Calculated properties

Within r2SCAN meta-GGA, orthorhombic Pd2Co3La (Cmmm) (-1% uniaxial strain along [010]) is found to have a lattice constant a of 5.538 Å, a lattice constant b of 8.664 Å, a lattice constant c of 4.071 Å, a density of 8.985 g/cm³, a mean distance to the nearest neighbour of 2.534 Å and a shortest distance from Co to its first shell of neighbours of 2.351 Å.
tetragonal Ge3Si2C (I-4m2) was studied in r2SCAN meta-GGA, where its lattice constant a equals 3.697 Å, its lattice constant c equals 15.81 Å, its density equals 4.396 g/cm³, its mean distance to the nearest neighbour equals 2.239 Å, its shortest distance from C to its first shell of neighbours equals 2.138 Å and its longest distance from C to its first shell of neighbours equals 2.138 Å.
rhombohedral AgBr3 (R-3m) was studied in HSE06 hybrid DFT, where its lattice constant a equals 4.367 Å, its lattice constant c equals 23.81 Å, its density equals 4.404 g/cm³ and its mean distance to the nearest neighbour equals 2.629 Å.
Zr3S3Se2Te (P3m1) was studied in r2SCAN+rVV10, where its lattice constant a equals 3.756 Å, its lattice constant c equals 18.44 Å, its density equals 4.833 g/cm³ and its mean distance to the nearest neighbour equals 2.644 Å.
Within HSE06 hybrid DFT, tetragonal BeBa2N2 (I4/mmm) is found to have a lattice constant a of 4.091 Å, a lattice constant c of 12.12 Å, a density of 5.102 g/cm³, a mean distance to the nearest neighbour of 2.001 Å and a mean distance from Ba to its 5 nearest neighbours of 2.864 Å.
rhombohedral Zn3CaBa2O3S3 (R3) (-1.5% biaxial strain in the (0001) plane) was studied in r2SCAN meta-GGA, where its lattice constant a equals 6.712 Å, its lattice constant c equals 18.01 Å, its density equals 4.644 g/cm³, its mean distance to the nearest neighbour equals 2.146 Å, its shortest distance from Ba to its first shell of neighbours equals 2.506 Å and its longest distance from Ba to its first shell of neighbours equals 2.515 Å.
Within DFT (PBEsol), orthorhombic Ta2O5 (Cmmm) (+2% biaxial strain in the (001) plane) is found to have a lattice constant a of 3.922 Å, a lattice constant b of 13.28 Å, a lattice constant c of 3.857 Å, a density of 7.306 g/cm³, a mean distance to the nearest neighbour of 1.959 Å and a shortest distance from Ta to its first shell of neighbours of 1.929 Å. Experimentally, unstrained Ta2O5 (phase not stated) has a density of 8.24 g/cm³.
Within DFT (PBEsol), rhombohedral SnCoF6 (R-3) (remark: doubtful) is found to have a lattice constant a of 5.231 Å. In experiments on it, a = 5.21 Å (powder, uncertain last digit).
tetragonal In4AuCuSc6 (I4/mmm) (-1.5% biaxial strain in the (001) plane) was studied in r2SCAN meta-GGA, where its lattice constant a equals 4.646 Å, its lattice constant c equals 23.16 Å, its density equals 6.572 g/cm³, its mean distance to the nearest neighbour equals 2.980 Å, its shortest distance from Sc to its first shell of neighbours equals 2.861 Å and its longest distance from Sc to its first shell of neighbours equals 3.338 Å.
tetragonal BiYO2I2 (P4mm) was studied in r2SCAN+D3(BJ), where its lattice constant a equals 3.955 Å, its lattice constant c equals 9.258 Å, its density equals 6.694 g/cm³, its mean distance to the nearest neighbour equals 2.636 Å, its shortest distance from O to its first shell of neighbours equals 2.254 Å and its longest distance from O to its first shell of neighbours equals 2.326 Å.
Within r2SCAN meta-GGA, MgZnO2 (P-3m1) (at 5 GPa) is found to have a lattice constant a of 2.969 Å, a lattice constant c of 14.56 Å, a density of 5.452 g/cm³, a mean distance to the nearest neighbour of 2.094 Å, a shortest distance from O to its first shell of neighbours of 2.074 Å and a longest distance from O to its first shell of neighbours of 2.122 Å.
tetragonal CoCu2Ba2O2S2 (I4/mmm) was studied in DFT (PBEsol), where its lattice constant a equals 3.860 Å, its lattice constant c equals 19.76 Å, its density equals 6.283 g/cm³, its mean distance to the nearest neighbour equals 2.296 Å, its shortest distance from O to its first shell of neighbours equals 1.930 Å and its longest distance from O to its first shell of neighbours equals 1.930 Å. When it is measured, a = 4.064, c = 18.887 Å (298 K, time-of-flight neutron powder diffraction).